According to DFT-r2SCAN, KCdSb (P63/mmc) has a density of 4.37 g/cm³ and a cohesive energy of 2.01 eV/atom. According to DFT-r2SCAN, Eu3SiO5 (P6_3mc) has a shear modulus of 43 GPa and a Young's modulus of 112 GPa. At the DFT-r2SCAN level, Sc2Al3Si (Pmma) shows a formation energy of -0.4 eV per atom. At the DFT-r2SCAN level, SrAu3In3 (Pmmn) shows a net magnetic moment of 0.0 μB per atom. According to DFT-r2SCAN, Li7Pd2As3 (P3m1) has a formation energy of -0.7 eV per atom. According to DFT-r2SCAN, CsTe2O6 (R-3m) has a theoretical band gap of 0.9 eV. Experiment gives it a band gap of 1.36 eV (powder, diffuse reflectance). According to DFT-r2SCAN, CaSi2CN2 (Cm) has a volume of 12 Å³ per atom. At the DFT-PBE level, CeTcSi2 (P2_1/m) shows a formation energy of -0.7 eV per atom. According to DFT-r2SCAN, MgFeGe (P4/nmm) has a volume of 16 Å³ per atom. At the DFT-r2SCAN level, A15 Zr3Sn (Pm-3n) shows a bulk modulus of 106 GPa. At the DFT-r2SCAN level, La2FeIrO6 (P21/c) shows a largest atomic moment of 3.78 μB, a magnetisation of 0.00 T and a lead of parallel spins over the best other order of -22.4 meV per magnetic atom. According to DFT-r2SCAN, YMgCu4 (F-43m) has a density of 6.62 g/cm³, an energy above competing phases of -38 meV/atom, a cohesive energy of 3.79 eV/atom and a states at Fermi level of 0.39 per eV per atom. According to DFT-r2SCAN, FePtGe (F-43m) has a net magnetic moment of 1.3 μB per atom. According to DFT-r2SCAN, K2NaPdF6 (I4/mmm) (bands: r2scan) has a width W of the frontier d bands of 1.08 eV, a strongest hopping in the frontier d bands of 0.039 eV and a spread of the frontier d orbitals' levels of 0.71 eV. At the PBE against the same structure level, 1T-manganese dioxide (compare: structure) shows an energy in PBE above the lower structure in its try's report of 40 meV per atom. At the DFT-r2SCAN level, Ba3CoO4 (R-3c) shows a net magnetic moment of 0.4 μB per atom.